With HSE06@PBE, we obtain for Sn2Pb6Se5Te3 (space group Pm, #6) a calculated lowest direct bandgap of 0.607 eV.
With PBEsol0, we obtain for HfSnO4 (space group Pmma, #51) a calculated lowest direct bandgap of 5.514 eV.
With PBE0@PBE, we obtain for W2Mo2Se7Te (space group Pm, #6) (-1% biaxial strain in the (001) plane) a calculated lowest direct bandgap of 2.015 eV.
Calculations on Na6ZnSn2 (space group C2/m, #12) with LAK (remark: doubtful: the gap is so narrow that the bands may be crossed or inverted) yield a calculated lowest direct bandgap of 0.564 eV.
With DFT-r2SCAN, we obtain for ScGaAl2N4 (space group Pm, #6) (+3% biaxial strain in the (010) plane) a calculated lowest direct bandgap of 3.454 eV.
Calculations on Li3TaO4 (space group Pmn21, #31) with PBEsol+D3(BJ) yield a calculated lowest direct bandgap of 5.470 eV. In experiments on Li3TaO4 (alloy, Fm-3m), the smallest direct gap is 4.95 eV (diffuse reflectance).
With DFT-PBE, we obtain for a sheet of MoW3Se6Te2 (+2% uniaxial strain in its plane, at right angles to a shortest lattice vector) a calculated lowest direct bandgap of 1.365 eV.
Calculations on GaBAs2 (space group R3m) (-1.5% biaxial strain in the (0001) plane) with DFT-PBE (remark: doubtful: the gap is so narrow that the bands may be crossed or inverted) yield a calculated lowest direct bandgap of 0.359 eV.
With DFT-HSE06, we obtain for KLaTi2O6 (space group P4/mmm, #123) (-1.2% biaxial strain in the (001) plane) a calculated lowest direct bandgap of 3.607 eV.
With DFT-r2SCAN, we obtain for rutile TiO2 (space group P42/mnm, #136) (-1.5% biaxial strain in the (001) plane) a calculated lowest direct bandgap of 2.222 eV. In the lab, unstrained TiO2 (rutile, P42/mnm) shows a smallest direct gap of 3.2 eV.
With DFT-HSE06, we obtain for NaScSe2O6 (space group Pnma, #62) (+4.5% shear strain between [010] and [100]) a calculated lowest direct bandgap of 5.354 eV. Measurements on unstrained NaScSe2O6 (Pnma) find an optical gap of 5.5 eV (298 K, UV-vis diffuse reflectance).
Calculations on Ga2Al2B3As7 (space group I-4m2, #119) (+2.4% uniaxial strain along [100], other dimensions held) with DFT-PBEsol yield a calculated lowest direct bandgap of 0.400 eV.
With LAK, we obtain for a two-dimensional structure of MoWS4 (+4.5% uniaxial strain in its plane, at right angles to a shortest lattice vector, other dimensions held) a calculated lowest direct bandgap of 1.629 eV.
Calculations on Pb4ZnSe5 (space group I4/mmm, #139) (on the lattice of Pb4SnSe5) with DFT-PBEsol yield a calculated lowest direct bandgap of 0.777 eV.
Calculations on GeSiO4 (space group I-4, #82) (+1.5% biaxial strain in the (110) plane, other dimensions held) with HSE06@PBE yield a calculated lowest direct bandgap of 6.310 eV.
With DFT-HSE06, we obtain for KNbCl6 (space group F-43m, #216) a calculated lowest direct bandgap of 3.050 eV.
Calculations on a two-dimensional structure of BiSbSTe2 (-1% biaxial strain in its plane) with PBE+SOC yield a calculated lowest direct bandgap of 0.677 eV.
With HSEsol, we obtain for half-Heusler TiNiSi (+0.8% uniaxial strain along [111]) a calculated lowest direct bandgap of 1.706 eV.
With DFT (LDA), we obtain for MgHgZnTe3 (space group Imm2, #44) a calculated lowest direct bandgap of 0.684 eV.
With DFT (LDA), we obtain for Sc2In3AlN6 (space group Cm, #8) (-3.6% biaxial strain in the (001) plane) a calculated lowest direct bandgap of 1.418 eV.
With GW (G₀W₀@PBEsol), we obtain for rock-salt SrTe a calculated lowest direct bandgap of 3.513 eV. Experiment gives it a smallest direct gap of 3.6 eV (optical spectroscopy).
Calculations on zinc-blende GaAs (space group F-43m) with WC yield a calculated lowest direct bandgap of 0.361 eV. As measured, it has a band gap of 1.42 eV (cubic, direct).
With WC, we obtain for wurtzite-stannite Cu2ZnGeS4 (on the lattice of Cu2ZnSnS4) a calculated lowest direct bandgap of 0.268 eV. Experiment gives unstrained Cu2ZnGeS4 (Pmn21) a smallest direct gap of 2.38 eV (300 K, electrolyte electroreflectance).
Calculations on Sc3InN4 (space group R-3m, #166) with HSE06+D3(BJ) yield a calculated lowest direct bandgap of 2.840 eV.